Q: What does GGA-PBE give for matlockite-type SrBrF in P4/nmm?
A: The average volume per atom is 22.7 A^3/atom.

Task: estimate the r²SCAN result for orthorhombic Gd2Al in Pnma.
Answer: net magnetic moment μ 5.09 Bohr magnetons per atom

Task: estimate the r²SCAN result for monoclinic Na4CaMo2S6 in C2.
Answer: average volume per atom 22.3 A^3/atom

Task: estimate the r²SCAN result for tetragonal Cu3VO4 in I-42m.
Answer: E_f -1.34 eV atom⁻¹

Experiment gives AgReO4 (I41/a) a formation enthalpy of -176 kcal/mol (298 K).
Task: estimate the r²SCAN result for tetragonal AgReO4 in I41/a.
Answer: E_f -1.41 eV atom⁻¹

Q: What does r²SCAN give for triclinic CsKCo2O4 in P1?
A: The maximum on-site magnetic moment is 2.57 μB and the magnetization is 0.00 T.

When GdB3O6 (C2/c) is measured, the volume is 9.81 Å³/atom (diffraction).
Task: estimate the GGA-PBE result for GdB3O6 in C2/c.
Answer: average volume per atom 10.2 A^3/atom

Task: estimate the r2SCAN+rVV10 result for trigonal InTe2 in P-3m1.
Answer: ρ_calc 6.81 g/cc, energy relative to competing phases 112 meV per atom, cohesive energy of the solid 2.79 eV atom⁻¹ and DOS at the Fermi level 0.54 per eV per atom

Task: estimate the GGA-PBEsol result for orthorhombic Li3SbS4 in Pmn21.
Answer: E_f -0.85 eV atom⁻¹

Q: What does r2SCAN+U give for monoclinic MnFeF5 in C2?
A: The net magnetic moment μ is 0.00 Bohr magnetons per atom.

Task: estimate the r²SCAN result for 2H-CuScO2 in P63/mmc.
Answer: net magnetic moment μ 0.00 Bohr magnetons per atom

Task: estimate the r²SCAN result for orthorhombic AlSiP3 in Pnma.
Answer: ρ_calc 2.76 g/cc, energy relative to competing phases 12 meV per atom and cohesive energy of the solid 4.06 eV atom⁻¹

Q: What does GGA-PBE give for tetragonal U2Rh2Sn in P4/mbm?
A: The net magnetic moment μ is 0.00 Bohr magnetons per atom.

When SrMoO3 (cubic perovskite, Pm-3m) is measured, the density is 6.127 g/cm³ (theoretical density).
Q: What does r2SCAN+U give for monoclinic SrMoO3 in P21/m?
A: The ρ_calc is 5.99 g/cc and the energy relative to competing phases is 5 meV per atom.

Task: estimate the HSE06 result for ZrTaN3 in Pnma.
Answer: calculated Eg 0.00 eV

Task: estimate the HSE06 result for triclinic LiZnBO3 in P1.
Answer: average volume per atom 9.9 A^3/atom

Q: What does GGA-PBE give for tetragonal CrPt4CuZn4 in P4mm?
A: The maximum on-site magnetic moment is 2.86 μB, the magnetization is 0.00 T, the abs(P(EF)) is 0.0 % and the FM stabilisation energy against the most favourable competing order is -421 meV per magnetic atom.

Task: estimate the r2SCAN+rVV10 result for cubic Cs3PS4 in I-43m.
Answer: average volume per atom 34.6 A^3/atom

Task: estimate the r²SCAN result for orthorhombic Mn3NiPt2Sb3 in Imm2.
Answer: net magnetic moment μ 1.38 Bohr magnetons per atom

Q: What does r2SCAN+rVV10 give for monoclinic Sr2CuPdO4 in P21/m?
A: The ρ_calc is 5.86 g/cc, the energy relative to competing phases is 66 meV per atom and the cohesive energy of the solid is 4.89 eV atom⁻¹.

Q: What does G0W0 from r2SCAN (with r2SCAN's spin-orbit coupling added) give for monoclinic LaPCl in P21/c?
A: The calculated lowest direct G₀W₀ quasiparticle gap including SOC is 2.17 eV and the calculated offset of the smallest direct gap above the band gap in G0W0 with SOC is 0.58 eV.

Task: estimate the r²SCAN result for K8Sb3 in P-3m1.
Answer: net magnetic moment μ 0.09 Bohr magnetons per atom

Q: What does r²SCAN give for tetragonal Na3Mn2NiP3 in P4/nmm?
A: The net magnetic moment μ is 0.00 Bohr magnetons per atom.

Q: What does r2SCAN+rVV10 give for tetragonal Ba2BiO3I in P4/nmm?
A: The average volume per atom is 23.7 A^3/atom.